BiSb3Se6, sheet, +2.25% biaxial strain in its plane
functional: MS2
ionization energy: 5.7 eV

AlYO3 [P3m1]
functional: LDA
remark: without LO-TO splitting
top optical phonon: 733 cm-1

Sr2ZnOsO6 [P4/mmm]
functional: PBE
density of states within about 0.2 eV of the Fermi level: 0.605 states/eV per atom

zinc-blende BP [F-43m]
functional: GW (G₀W₀@PBE)
calculated smallest direct gap: 4.286 eV
lab value: BP (F-43m): smallest direct gap = 4.25 eV (film, photo- and electroreflectance)

CdZrN2 [R-3m]
functional: vdW-DF-cx
energy of formation: -0.9 eV/atom

Zr2HfO6 [P-3m1], at 2.5 GPa
functional: MACE-MPA-0 (machine-learned potential)
remark: without LO-TO splitting
top optical phonon: 637 cm-1

ZrN [P63/mmc], -1.5% biaxial strain in the (0001) plane
functional: r2SCAN
remark: doubtful
mean Fermi velocity: 4.834 10⁵ m/s

Ga2AlP3 [I-4m2]
functional: rSCAN
remark: doubtful
mean electron mass: 0.37 m_e

TaVS5 [Pm], under 5 GPa
functional: PBE
density of states within about 0.2 eV of the Fermi level: 0.397 states/eV per atom

diamond (C), ε_biax = -1% in the (001) plane
functional: GFN1-xTB (tight binding)
hole mass (harmonic mean over directions): 0.417 m_e
energy relative to the unstrained cell: 4.259 meV/atom
mean in-plane stress, positive in tension: -12.44 GPa
lab value: C (diamond, Fd-3m): hole mass = 1.1 m_e (single crystal, 1e+16 carriers per cm³, 300 K, type IIb, p-type, optical)

ordered PtGe0.5Si0.5 [Pmc2_1], uniaxial strain ∥ [010]: +1.5%
functional: MACE-MPA-0 (machine-learned potential)
energy relative to the unstrained cell: 1.567 meV/atom
uniaxial stress, positive in tension: 2.110 GPa

B1 AlN
functional: r2SCAN
remark: doubtful: it includes the strain energy of another functional's geometry
energy relative to the zinc blende structure: 122.5 meV/atom